{"compound": "zinc-blende GaAs", "space_group": "F-43m", "system": "V substituting for Ga, 1 in 16", "method": "evGW0@r2SCAN", "calculated widest gap near the Fermi level [eV]": 0.982, "calculated gap between filled and empty levels [eV]": 0.982, "experiment": "undoped GaAs (ZnS type, F-43m): band gap 1.35 eV (298 K)"}
{"compound": "Co2Pt3Cu", "space_group": "P4/mmm", "system": "(101) face, 10.4 Å thick film", "method": "HSE12", "density of states within about 0.2 eV of the Fermi level [states/eV per atom]": 0.300, "spin polarisation near the Fermi level [%]": -10.90, "largest spin moment on one atom [μB]": 2.518}
{"compound": "chalcopyrite CuBSe2", "system": "germanium-on-copper substitution, 1 out of 10", "method": "DFT (r2SCAN)", "net spin moment of the cell [μB]": 1, "largest spin moment on one atom [μB]": 0.273}
{"compound": "In2Al2P3As", "space_group": "Fmm2", "system": "neutral Al-on-In antisite, 32-atom cell, from the pure elements", "method": "hybrid DFT (HSE06)", "remark": "doubtful: it includes the strain energy of another functional's geometry", "formation energy [eV]": -0.70}
{"compound": "Ag3Cu", "space_group": "P-6m2", "system": "(11-20) face, 8.4 Å thick film", "method": "DFT (PBEsol)", "work function [eV]": 4.30}
{"compound": "Sr2MgPt4Ga3", "space_group": "P-4m2", "system": "neutral platinum-on-gallium antisite (8-fold site), 40-atom simulation cell, with respect to the elemental phases", "method": "vdW-DF-cx", "remark": "doubtful: it includes the strain energy of another functional's geometry", "formation energy [eV]": 0.47}
{"compound": "Ga3Al2Sb5", "space_group": "C2", "method": "DFT (PBEsol)", "volume [Å³/atom]": 28.8}
{"compound": "Co2AgAl4", "space_group": "R3m", "system": "(11-20) surface, 7.0 Å film", "method": "WC", "magnetic moment [μB/atom]": 0.30}
{"compound": "TaRh2", "space_group": "Cmcm", "system": "(001) surface, 3.9 Å film", "method": "PBEsol+DMFT", "largest lasting moment of a d shell in the paramagnet [μB]": 0.058, "largest instantaneous moment of a d shell [μB]": 1.246, "mass enhancement of the quasiparticles": 1.071}
{"compound": "Hf2Ge", "space_group": "P-62m", "system": "neutral germanium vacancy (site 2 of 2), Ge-rich environment, 27 atoms per supercell", "method": "hybrid DFT (HSE06)", "remark": "doubtful: it includes the strain energy of another functional's geometry", "formation energy [eV]": 4.22}
{"compound": "HgBr2", "space_group": "P-3m1", "method": "HSE06+D3(BJ)", "calculated widest gap near the Fermi level [eV]": 2.625, "calculated gap between filled and empty levels [eV]": 2.625, "experiment": "HgBr2 (Cmc21): band gap 3.3 eV"}
{"compound": "Ca3Mg2In3", "space_group": "Immm", "system": "(010) face, 12.3 Å thick film", "method": "DFT-LDA", "density of states within about 0.2 eV of the Fermi level [states/eV per atom]": 0.642}